Computed values

Ga<sub>6</sub>TeSe<sub>2</sub>S<sub>3</sub>, free-standing 2D crystal, uniaxial strain of +0.8% parallel to the shortest primitive vector by PBEsol => average electron effective mass 0.18 m₀
FeSi-type RuSi [P213] by GW (G0W0 from PBE) (remark: doubtful: the step to a band edge, which was taken from another method's bands, may not hold here) => calculated bandgap energy 0.35 eV [lab value: band gap 0.26 eV (electrical transport)]
Ni<sub>3</sub>Ag<sub>3</sub>GaBi [No. 25] by PBE => DOS within ~0.2 eV of E<sub>F</sub> 0.577 states/eV per atom
ZrVCN [No. 123], in the ZrNbCN lattice by r2SCAN (remark: doubtful) => bulk modulus B 174 GPa
VFe<sub>2</sub>Al [No. 225], -4.5% strain along [001], no Poisson relaxation by PBEsol (remark: doubtful) => DOS within ~0.2 eV of E<sub>F</sub> 0.107 states/eV per atom
PtNi<sub>4</sub>Si<sub>10</sub> [No. 71] by PET-OMat-S (machine-learned potential) (remark: without LO-TO splitting) => highest Γ-point phonon frequency 427 cm⁻¹
thortveitite-type scandium disilicate by PBE => average volume per atom 11.8 Å3/atom [lab value: volume 11.47 Å³/atom (diffraction)]
Co<sub>3</sub>Ag<sub>3</sub>Sn<sub>2</sub> [No. 25], +1% equibiaxial strain in (100) by PBE => average volume per atom 16.6 Å3/atom
BaMnSb<sub>2</sub> [No. 139] by PBE => max. atomic spin moment m<sub>s</sub> 4.181 μB [lab value: ordered moment 3.95 μB (for Mn, at 4 K, by neutron diffraction, on a single crystal)]
Hg<sub>4</sub>MgTe<sub>5</sub> [No. 44] by LDA => E<sub>f</sub> -0.27 eV per atom
Ti<sub>3</sub>SiO<sub>8</sub> [No. 10], -3.6% equibiaxial strain in (001) by GW (G0W0 from PBE) => calculated bandgap energy 3.39 eV
Sn<sub>3</sub>SO<sub>6</sub>, free-standing 2D crystal, in the Pb<sub>3</sub>SO<sub>6</sub> lattice by PBE0@PBE => CBM depth below vacuum 3.00 eV